Simulation summary

Within BEEF-vdW, RuNb<sub>7</sub>Ta (Imm2) is found to have a N(E) within ~0.4 eV of E<sub>F</sub> of 1.020 states/eV per atom.
Within HSE06, the (110) surface of Ca2AgIn (Pmma) (9.1 Å film) is found to have an E<sub>vac</sub> − E<sub>F</sub> of 3.11 eV.
Within SG4, the (10-10) surface of Sc4RhCu2Ga (R-3m) (5.3 Å film) is found to have an E<sub>vac</sub> − E<sub>F</sub> of 3.32 eV.
CsCo2P2 (I4/mmm) was studied in MACE-MPA-0 (machine-learned potential), where its arithmetic mean of the Voigt and Reuss shear moduli equals 32.02 GPa, its Young's modulus (Voigt–Reuss–Hill average) equals 81.09 GPa, its second-order elastic constant C<sub>11</sub> equals 110.6 GPa, its second-order elastic constant C<sub>12</sub> equals 41.18 GPa, its second-order elastic constant C<sub>13</sub> equals 39.94 GPa and its second-order elastic constant C<sub>33</sub> equals 70.25 GPa.
Within r2SCAN, As substituting for P in Ba4GeP (P4/mmm) (1 in 4) is found to have a substitution energy of -0.27 eV.
A neutral O interstitial in Y3PO3 (P-1) (28-atom cell, from the pure elements) was studied in LDA (remark: doubtful: it includes the strain energy of another functional's geometry), where its energy of formation equals -3.65 eV.
ZnHg<sub>2</sub>Cd<sub>3</sub>S<sub>6</sub> (P3m1) was studied in DD-r2SCANH, where its calculated widest band gap in the vicinity of the Fermi level equals 1.551 eV and its calculated ε(lowest unoccupied) − ε(highest occupied) equals 1.551 eV.
The (010) surface of NiCu4Al2 (Cm) (8.9 Å film) was studied in mTASK, where its E<sub>vac</sub> − E<sub>F</sub> equals 4.19 eV.
Within BLYP, a sheet of GaSF is found to have an electron affinity (EA) of 4.26 eV.
Within revTPSS, a 2D sheet of MoTe<sub>2</sub> (P-6m2) (thickness 1 layer) is found to have a harmonic average of the effective mass of holes over crystal directions of 0.651 mₑ.
a (110)-oriented AlSc<sub>4</sub>Mg<sub>3</sub> surface (P4/mmm) (7.4 Å thick) was studied in vdW-DF2, where its E<sub>vac</sub> − E<sub>F</sub> equals 3.99 eV.
Within PBEsol, a (100)-oriented In<sub>5</sub>P<sub>3</sub>As<sub>2</sub> surface (C2) (14.1 Å thick) is found to have a calculated E<sub>g</sub> of 0.83 eV. Experiment gives In5P3As2 (alloy, F-43m) a band gap of 0.93 eV (film, 4 K, photoluminescence).
AlGaIn4Sb6 (C2) was studied in r2SCAN, where its lattice parameter a equals 8.121 Å, its unit-cell parameter b equals 24.38 Å and its c equals 3.190 Å.
A neutral Mo vacancy in Ti2Mo2C3 (R-3m) (28-atom cell, from the pure elements) was studied in PET-OMAD-S (machine-learned potential), where its energy of formation equals 4.35 eV.
Within PBEsol+DMFT, the (100) face of orthorhombic gersdorffite (NiAsS) (5.6 Å thick) is found to have a maximum PM-phase persistent d-shell moment of 0.404 μB and a largest unscreened (instantaneous) d-shell local moment of 1.077 μB.
Within HSE06, a neutral silver self-interstitial in AgPdRb<sub>2</sub>F<sub>6</sub> (I4/mmm) (30-atom supercell, referenced to the pure elements) (remark: doubtful: it includes the strain energy of another functional's geometry) is found to have an energy of formation of 1.04 eV.
a (110)-oriented NiCr<sub>4</sub>V<sub>5</sub> surface (P4/mmm) (4.1 Å thick) was studied in HSE06, where its E<sub>vac</sub> − E<sub>F</sub> equals 4.64 eV.
The (11-20) surface of RbScTe2 (P63/mmc) (8.5 Å film) was studied in HISS+SOC, where its calculated minimum direct energy gap equals 2.418 eV.
A silver atom occupying a rhodium lattice site in GaRhV<sub>6</sub> (Pm-3) (site fraction 1/4) was studied in r2SCAN, where its N(E) within ~0.4 eV of E<sub>F</sub> equals 1.099 states/eV per atom.
Within HSE06, Ta<sub>5</sub>TiGe<sub>3</sub> (R3) is found to have a N(E) within ~0.4 eV of E<sub>F</sub> of 0.370 states/eV per atom.
Within r2SCAN+SOC, a 2D sheet of Ga<sub>2</sub>Fe<sub>2</sub>S<sub>5</sub> (P6<sub>3</sub>/mmc) (thickness 1 layer) (remark: not the ground state) is found to have a net magnetic moment μ of 0.89 μB/atom.
a (001)-oriented HgPd surface (P2<sub>1</sub>3) (7.8 Å thick) was studied in HSEsol+SOC (remark: doubtful: it includes the strain energy of another functional's geometry), where its surface energy σ equals 0.93 J m-2.
Al<sub>2</sub>In<sub>3</sub>AsSb<sub>4</sub> (C2) was studied in mBEEF (remark: doubtful: it includes the strain energy of another functional's geometry), where its E<sub>form</sub> equals -0.27 eV/atom.
Within PBEsol, Rh<sub>2</sub>LaSi<sub>2</sub>N (I4/mmm) is found to have a N(E) within ~0.2 eV of E<sub>F</sub> of 0.380 states/eV per atom, an arithmetic mean of the Voigt and Reuss shear moduli of 76.58 GPa, a Young's modulus (Voigt–Reuss–Hill average) of 201.1 GPa, a second-order elastic constant C<sub>11</sub> of 245.5 GPa, a second-order elastic constant C<sub>12</sub> of 145.3 GPa and a second-order elastic constant C<sub>13</sub> of 123.7 GPa.
Within r2SCAN, WLiFrO<sub>4</sub> (I-4) is found to have a lattice parameter a of 5.981 Å and a c of 8.365 Å.
Within r2SCAN+D3(BJ), a sulfur atom occupying a selenium lattice site in Sb<sub>4</sub>SeTe<sub>5</sub> (R3m) (site fraction 1/4) is found to have a lattice parameter a of 4.231 Å, a c of 61.02 Å, an average of the 3 shortest interatomic distances from the doping site of 2.705 Å and a lattice volume change on a per-atom basis of -0.400 %.
a (110)-oriented Rh<sub>3</sub>MnTi<sub>4</sub> surface (P4/mmm) (4.2 Å thick) was studied in HSE06 (remark: doubtful: it includes the strain energy of another functional's geometry), where its surface energy σ equals 2.24 J m-2.
A gallium atom occupying a zinc lattice site in ZnIr<sub>4</sub>La<sub>2</sub>Ge<sub>3</sub> (P-4m2) (site fraction 1/4) was studied in PBEsol, where its substitution energy equals -0.54 eV.
Within LDA, Li substituting for Pd (4-fold site) in Pd2Si (P31m) (1 in 18) is found to have a N(E) within ~0.4 eV of E<sub>F</sub> of 0.195 states/eV per atom.
a (010)-oriented Ta<sub>2</sub>CaO<sub>6</sub> surface (C2/m) (7.6 Å thick) was studied in r2SCAN+D3(BJ)-ATM, where its surface energy σ equals 1.18 J m-2.
Within HSE06, neutral selenium on the tin site in SnCuAg<sub>2</sub>Se<sub>4</sub> (I-42m) (32-atom supercell, referenced to the pure elements) (remark: doubtful: it includes the strain energy of another functional's geometry) is found to have an energy of formation of 2.59 eV.
Within HSE06, Ag substituting for Ta in TaTe4 (C2/c) (1 in 6) is found to have a calculated widest band gap in the vicinity of the Fermi level of 0.311 eV and a calculated ε(lowest unoccupied) − ε(highest occupied) of 0.311 eV. As measured, undoped TaTe4 (phase not stated) has a band gap of 0 eV (metallic, no gap).